Computed values

* ordered In0.75Ga0.25Te0.25S0.75 (Pm): PET-MAD-S 1.6 (machine-learned potential) V/N 26.0 A^3/atom
* ordered Hf0.5Zr0.5TaV2Ge2 (I4mm): PBEsol V/N 15.5 A^3/atom
* SnGe2C (R3m), 4 GPa: HSEsol V/N 18.1 A^3/atom
* thallium scandium fluoride (TlScF6) (R-3), uniaxial [0001] strain of +2.4%: PET-MAD-S 1.6 (machine-learned potential) V/N 15.2 A^3/atom
* tantalum tungsten molybdenum silicide (TaW2MoSi8) (Pmmm): HSE06 V/N 13.6 A^3/atom
* AgCuIn2SeSTe2 (P1): optPBE-vdW V/N 29.4 A^3/atom
* magnesium iridium palladium germanide (Mg4IrPdGe2) (P-6m2): r2SCAN+SOC V/N 17.5 A^3/atom
* ordered Al0.25In0.75Te (I422): PET-OMat-S (machine-learned potential) V/N 32.2 A^3/atom
* Ba-Au-In compound BaAu3In (I4mm): HSE06 V/N 25.9 A^3/atom
* ordered Cd0.6Hg0.4S (I-4m2): PBEsol V/N 25.0 A^3/atom
* ordered Mg0.2Zn0.8O (I4/mmm), +1.5% equibiaxial strain in (100): PET-OMAD-S (machine-learned potential) V/N 9.8 A^3/atom
* Ba2NF (R-3m), 4 GPa: LDA V/N 20.4 A^3/atom
* cubic BaMoO3: r2SCAN-L V/N 13.3 A^3/atom
* Ca2O5I (C2): HSE06 V/N 16.0 A^3/atom
* ordered Hf0.5Zr1.5Pd (P4mm), 4 GPa: SevenNet-0 (machine-learned potential) V/N 19.6 A^3/atom
* AlCu (P6/mmm): LDA V/N 14.4 A^3/atom [experiment: AlCu (C2/m): volume = 14.03 Å³/atom (diffraction)]
* NaAlAsH (P63mc): PBEsol V/N 18.4 A^3/atom
* lanthanum cobalt nickel phosphide (LaCoNiP2) (I-4m2), +1% equibiaxial strain in (001): PBEsol V/N 15.5 A^3/atom
* BaMgPF (P4/nmm): AM05 V/N 21.8 A^3/atom
* Cu3Au-type TiPt3: HSE06 V/N 14.9 A^3/atom [experiment: volume = 14.80 Å³/atom (diffraction)]
* NiCo2Ge2 (P3m1): HSE06 V/N 12.4 A^3/atom
* gallium vanadium oxide (Ga3VO7) (R3m), +1% equibiaxial strain in (11-20): PBEsol V/N 12.0 A^3/atom
* potassium lanthanum bismuth telluride (K2LaBiTe4) (P2/m): PBEsol V/N 36.9 A^3/atom
* ordered InGa0.5Al0.5Sb0.5As2.5 (Cm): BEEF-vdW V/N 28.3 A^3/atom